Computed values

DFT (PBE) predicts that As substituting for Te (site 1 of 4) in triclinic ordered Sb2Se0.5S0.5Te2 (P1) (1/12 substitution) has a calculated largest gap near E_F of 0.254 eV and a calculated energy separation between the highest filled and lowest empty states of 0.000 eV.
r2SCAN+D3(BJ) gives Sb substituting for S (site 1 of 2) in rhombohedral ordered InSe0.5S0.5 (R3m) (1/8 substitution) a calculated largest gap near E_F of 0.550 eV and a calculated energy separation between the highest filled and lowest empty states of 0.000 eV.
rev-vdW-DF2 predicts that S substituting for Se in trigonal ordered W0.5Mo0.5Se0.5Te1.5 (P3m1) (1/4 substitution) has a calculated largest gap near E_F of 0.505 eV and a calculated energy separation between the highest filled and lowest empty states of 0.505 eV.
HSE06@PBE gives rhombohedral ordered CdS0.5Se0.5 (R3m) a calculated largest gap near E_F of 1.524 eV and a calculated energy separation between the highest filled and lowest empty states of 1.524 eV.
vdW-DF-cx predicts that trigonal ordered W0.5Mo0.5Te2 (P-3m1) has a calculated largest gap near E_F of 0.740 eV and a calculated energy separation between the highest filled and lowest empty states of 0.740 eV.
DFT (PBEsol) gives S substituting for N in NaNO2 (Imm2) (1 in 8) a calculated largest gap near E_F of 1.341 eV and a calculated energy separation between the highest filled and lowest empty states of 0.661 eV. In experiments on undoped NaNO2 (Imm2), the optical gap is 3.22 eV (77 K, optical absorption onset).
AM05 predicts that hexagonal GaSr6N5 (P6_3/mcm) (remark: doubtful) has a calculated largest gap near E_F of 0.633 eV.
DFT (PBEsol) predicts that a neutral Te vacancy in a sheet of HfSTe (under +2.4% of biaxial strain in its plane, 36-atom cell) has a calculated largest gap near E_F of 0.456 eV and a calculated energy separation between the highest filled and lowest empty states of 0.000 eV.
MS2 gives P substituting for Si in diamond cubic Si (Fd-3m) (6.25% P) a calculated largest gap near E_F of 0.596 eV and a calculated energy separation between the highest filled and lowest empty states of 0.000 eV. When undoped Si (Fd-3m) is measured, the band gap is 1.17 eV (indirect).
PBE+D3(BJ) gives orthorhombic ordered W0.5Mo0.5Se2 (Pmma) a calculated largest gap near E_F of 0.752 eV and a calculated energy separation between the highest filled and lowest empty states of 0.752 eV. Experiment gives W0.5Mo0.5Se2 (monolayer, P63/mmc) an optical gap of 1.65 eV (monolayer, 12 K, photoluminescence).
PW91 gives a neutral Mg antisite on the Zn site in orthorhombic Zn2MgO3 (Immm) (supercell size: 30 atoms) a calculated largest gap near E_F of 2.048 eV and a calculated energy separation between the highest filled and lowest empty states of 2.048 eV. As measured, Zn2MgO3 (alloy, P63mc) has a band gap of 3.99 eV (film, optical transmission).
HSE06+D3(BJ)-ATM predicts that a neutral O monovacancy (site 3 of 7) in rhombohedral Zn5Mg2O7 (R3m) (supercell size: 42 atoms) has a calculated largest gap near E_F of 2.459 eV and a calculated energy separation between the highest filled and lowest empty states of 2.459 eV.
HSE06@PBE predicts that a neutral Si monovacancy (site 1 of 2) in monoclinic SiO2 (C2) (supercell size: 36 atoms) has a calculated largest gap near E_F of 4.083 eV, a calculated energy separation between the highest filled and lowest empty states of 1.809 eV, a total spin moment m_s of the cell of 2 μ_B and a maximum local spin moment of 0.392 μ_B. In experiments on undoped SiO2 (phase not stated), the band gap is 8.8 eV (approximate value).
BLYP+D3(BJ) gives Ga substituting for Ge (6-fold site) in monoclinic MgGeO3 (Cm) (Ga doping level: 16.7%) (remark: doubtful: the moment doesn't fit the electron count, so bands are partly filled on this k-mesh) a calculated largest gap near E_F of 1.182 eV and a calculated energy separation between the highest filled and lowest empty states of 0.000 eV. As measured, undoped MgGeO3 (Pbca) has an optical gap of 5.68 eV (polycrystal, 295 K, diffuse reflectance).
DFT (PBEsol) gives a neutral Br monovacancy in trigonal Sn2MgBr6 (P-31m) (supercell size: 27 atoms) a calculated largest gap near E_F of 0.803 eV and a calculated energy separation between the highest filled and lowest empty states of 0.090 eV.
rev-vdW-DF2+U gives InAlSe2 (Cm) a calculated largest gap near E_F of 1.117 eV and a calculated energy separation between the highest filled and lowest empty states of 1.117 eV.
PBEsol+D3 predicts that a neutral As antisite on the P site (site 3 of 4) in monoclinic ordered GaP0.8As0.2 (Cm) (supercell size: 30 atoms) has a calculated largest gap near E_F of 1.431 eV and a calculated energy separation between the highest filled and lowest empty states of 1.431 eV. In experiments on undoped GaP0.8As0.2 (alloy, F-43m), the band gap is 2.2 eV (300 K).
DFT (PBEsol) gives a neutral Al-on-Ga antisite (site 1 of 3) in Ga3AlN4 (Pm) (32-atom cell) a calculated largest gap near E_F of 2.473 eV and a calculated energy separation between the highest filled and lowest empty states of 2.473 eV. In the lab, Al0.25Ga0.75N (alloy) shows an optical gap of 4.2 eV (film, nanostructure, 10 K, approximate absorption edge, waveguide layer in GaN quantum dot heterostructure, photoluminescence excitation).
DFT (PBEsol) gives Pb substituting for Al in tetragonal Al2MnTe4 (I-42m) (1/8 substitution) a calculated largest gap near E_F of 0.358 eV and a calculated energy separation between the highest filled and lowest empty states of 0.000 eV.
DFT-LDA gives a neutral Al vacancy in Zn2GaAl3O8 (R-3m) (28-atom cell) a calculated largest gap near E_F of 3.067 eV and a calculated energy separation between the highest filled and lowest empty states of 0.000 eV.
DFT (r2SCAN) predicts that rhombohedral Cs2FCl (R-3m) (with -1.2% equibiaxial strain parallel to (0001) in the ordered crystal's frame) has a calculated largest gap near E_F of 5.854 eV and a calculated energy separation between the highest filled and lowest empty states of 5.854 eV.
DFT-LDA gives a neutral H interstitial in monoclinic Al5BP6 (Cm) (supercell size: 36 atoms) a calculated largest gap near E_F of 0.445 eV and a calculated energy separation between the highest filled and lowest empty states of 0.025 eV.
HSE06@PBE gives a neutral Te antisite on the Se site in trigonal Zn3SeTe2 (P3m1) (supercell size: 24 atoms) a calculated largest gap near E_F of 1.649 eV and a calculated energy separation between the highest filled and lowest empty states of 1.649 eV.
hybrid DFT (HSE06) predicts that Sb substituting for S (site 3 of 4) in hexagonal MgS (P6_3mc) (Sb doping level: 3.12%) has a calculated largest gap near E_F of 1.863 eV and a calculated energy separation between the highest filled and lowest empty states of 0.000 eV.
B3LYP predicts that Ti substituting for Hf in trigonal SnHfS4 (P-3m1) (1/4 substitution) has a calculated largest gap near E_F of 2.000 eV and a calculated energy separation between the highest filled and lowest empty states of 2.000 eV.
DFT (PBE) gives Cu substituting for Mg in orthorhombic MgSO4 (Cmcm) (Cu doping level: 25%) a calculated largest gap near E_F of 4.096 eV and a calculated energy separation between the highest filled and lowest empty states of 0.051 eV.
DFT (r2SCAN) predicts that Ga substituting for Sn in Cu2ZnSnS4 (I-4) (1 in 4) (remark: doubtful) has a calculated largest gap near E_F of 0.499 eV.
PBE0@PBE predicts that a neutral Ga vacancy in BaCaGa4O8 (Imm2) (28-atom cell) has a calculated largest gap near E_F of 2.738 eV, a calculated energy separation between the highest filled and lowest empty states of 1.901 eV, a total spin moment m_s of the cell of 3 μ_B and a maximum local spin moment of 0.383 μ_B.
PBE0@PBE predicts that Ge substituting for Ga in chalcopyrite GaLiTe2 (1/10 substitution) (remark: doubtful) has a calculated largest gap near E_F of 1.242 eV. In experiments on undoped GaLiTe2 (chalcopyrite, I-42d), the band gap is 2.41 eV (single crystal, 298 K).
hybrid DFT (HSE06) predicts that monoclinic Ti2N2O (Cc) has a calculated largest gap near E_F of 2.467 eV and a calculated energy separation between the highest filled and lowest empty states of 2.467 eV.
DFT (r2SCAN) predicts that a neutral Zn monovacancy in double perovskite WZnBa2O6 (supercell size: 40 atoms) has a calculated largest gap near E_F of 3.337 eV and a calculated energy separation between the highest filled and lowest empty states of 0.000 eV.
vdW-DF gives rhombohedral Al6GaN7 (R3m) a calculated largest gap near E_F of 3.146 eV and a calculated energy separation between the highest filled and lowest empty states of 3.146 eV.